| Crystal | Space group | System | Functional | Result | expt. |
|---|---|---|---|---|---|
| TiPtSi | F-43m, no. 216 | - | r²SCAN+rVV10 | formation energy per atom -1.04 eV/atom | - |
| Li4MnCl5 | P4/nmm, no. 129 | - | r²SCAN+U+rVV10 | cell volume per atom 17.2 Å^3/atom | - |
| WRh3 | P63/mmc, no. 194 | - | r²SCAN | cell volume per atom 14.0 Å^3/atom | volume = 14.00 Å³/atom (diffraction) |
| boron oxide | I213, no. 199 | - | r²SCAN | theoretical band gap 6.82 eV | B2O3 (phase not stated): band gap = 9.0 eV |
| Sc3ZnB4 | Pmmm, no. 47 | - | r²SCAN | B0 138 GPa | - |
| CsMnCrSe2 | P42/mmc, no. 131 | - | r²SCAN | theoretical Eg (direct) 0.84 eV | - |
| Al2HfS4 | P-3m1 | - | r²SCAN+rVV10 | cell volume per atom 22.1 Å^3/atom | - |
| silver sodium nitrite | Fdd2, no. 43 | gap: HSE06, wavelength: 589, thickness: 500 | r²SCAN with independent particles and HSE06's gap | high-frequency dielectric constant ε∞ in the independent-particle approximation 2.95 | - |
| KSi2BO6 | P1, no. 1 | - | r²SCAN | net spin moment 0.00 μB/atom | - |
| V2Rh4GeAs | P4/mmm | - | GGA-PBE | maximum atomic magnetic moment μ_max 1.22 Bohr magnetons; magnetization 0.00 T; Fermi-level spin polarization magnitude 0.0 %; energy change from FM to the most stable non-FM ordering -4 meV per magnetic atom | - |
| Cs4PtAu2 | I-42d, no. 122 | - | r²SCAN | net spin moment 0.00 μB/atom | - |
| brucite (magnesium hydroxide) | - | - | G0W0 from r²SCAN | lowest direct r2SCAN+G0W0 bandgap 8.40 eV; r2SCAN-based G0W0 direct–fundamental gap difference 0.00 eV | - |
| 1T-niobium diselenide | P-3m1, no. 164 | - | vdW-DF-cx | theoretical band gap 0.00 eV | NbSe2 (2H, P63/mmc): band gap = 0 eV (a metal, no gap) |
| Fe2RhB | Cmcm, no. 63 | - | r²SCAN | formation energy per atom -0.08 eV/atom | - |
| K2FeF5 | C2/m, no. 12 | - | r²SCAN | cell volume per atom 14.8 Å^3/atom | volume = 15.10 Å³/atom (296 K, diffraction) |
| cesium tetrathiotungstate | Cmc21, no. 36 | - | r²SCAN+rVV10 | net spin moment 0.00 μB/atom | - |
| RaSrHfO4 | C2/m, no. 12 | - | r²SCAN | density ρ 8.00 g/cm^3; energy above the lowest-energy combination of other phases 56 meV/atom; cohesive energy Ec 6.34 eV/atom | - |
| LiLaSn2 | Cmcm, no. 63 | NSP calculation | r²SCAN | cell volume per atom 25.3 Å^3/atom | - |
| ordered Cs0.75Li0.25Sn | Cmcm, no. 63 | - | r²SCAN | cell volume per atom 43.8 Å^3/atom | - |
| Na2SBr6 | R-3, no. 148 | - | r²SCAN+rVV10 | cell volume per atom 27.5 Å^3/atom | - |
| MgPd | P4/mmm | - | GGA-PBE | cell volume per atom 16.2 Å^3/atom | MgPd (Pm-3m): volume = 15.78 Å³/atom (diffraction) |
| MgPdIn | Pm, no. 6 | - | r²SCAN+rVV10 | cell volume per atom 20.4 Å^3/atom | - |
| LiTlO2 | I41/amd, no. 141 | - | r²SCAN | formation energy per atom -1.22 eV/atom | - |
| sodium lutetium sulfide | R-3m, no. 166 | - | r²SCAN | formation energy per atom -2.11 eV/atom | - |